Calculated properties

We ran DFT-r2SCAN on Cs2SrSn2SeS3 [Cm] and found that its highest Γ-point phonon frequency of the simulation cell is 289.4 cm^-1 and its ΔH_mix relative to Cs2SrSn2Se4 (C2/m) and Cs2SrSn2S4 (C2/m) is 0.643 meV atom⁻¹. When TiN [F-43m] is calculated with MEAM (force field), the atomic volume is 9.0 A^3/atom. Measurements on TiN (Fm-3m) find a volume of 9.51 Å³/atom (diffraction). When tetragonal GaCd2CuTe4 [I-4, No. 82] is calculated with DFT (LDA), the Debye temperature from elastic wave velocities is 198.8 K. When orthorhombic MoTa2 [Fmmm, No. 69] is calculated with DFT-r2SCAN, the resistivity ρ at 300 K is 10.1 micro-ohm cm. We ran DFT-r2SCAN on LuWO4 [P2/c] (+0.8% biaxial strain in the (010) plane) and found that its atomic volume is 11.9 A^3/atom. We ran r2SCAN0 on hexagonal CaBaBO3F [P-6, No. 174] and found that its theoretical direct band gap is 6.040 eV. When Ta3In [P4/mmm] is calculated with DFT-PBEsol, the atomic volume is 18.4 A^3/atom. We ran WC on orthorhombic PdZnTi4 [Cmmm, No. 65] (remark: doubtful: the average over energy may be far from the value at the Fermi level itself, and can even change the other way) and found that its density of states within about 0.2 eV of the Fermi energy is 0.659 states/eV per atom.